Calculations on Ga3Sb2As (Imm2) with PBE+D3(BJ) yield a bulk modulus of 55 GPa.
Calculations on K3Br2I (P-6m2) with SevenNet-0 (machine-learned potential) yield a bulk modulus of 9 GPa.
With PET-OMat-S (machine-learned potential), we obtain for InGaPSb (Pmm2) a bulk modulus of 50 GPa.
With MACE-MPA-0+D3(BJ) (machine-learned potential), we obtain for Mg2LaTaO6 (R-3) a bulk modulus of 151 GPa.
Calculations on ScGaMgO4 (R3m) with MACE-MPA-0 (machine-learned potential) yield a bulk modulus of 153 GPa.
With PET-OMAD-S (machine-learned potential), we obtain for InGaAlAs3 (Imm2) a bulk modulus of 61 GPa.
Calculations on GaAlSb2 (P-4m2) with WC yield a bulk modulus of 54 GPa.
Calculations on InSc4N5 (R-3m) with PET-OMAD-S (machine-learned potential) yield a bulk modulus of 197 GPa.
Calculations on La2FeAlO6 (P4/mmm) with MACE-MPA-0 (machine-learned potential) yield a bulk modulus of 178 GPa.
With MACE-MPA-0 (machine-learned potential), we obtain for HfSi3C4 (P-4m2) (remark: doubtful: the cell is unstable against strain in DFT) a bulk modulus of 176 GPa.
With PET-OMAD-S (machine-learned potential), we obtain for TiTaSi2 (P-6m2) a bulk modulus of 162 GPa.
Calculations on BaTiS3 (R3m) with SCAN yield a bulk modulus of 69 GPa. Measurements on BaTiS3 (P63/mmc) find a bulk modulus of 55.4 GPa (powder, synchrotron XRD in a diamond anvil cell).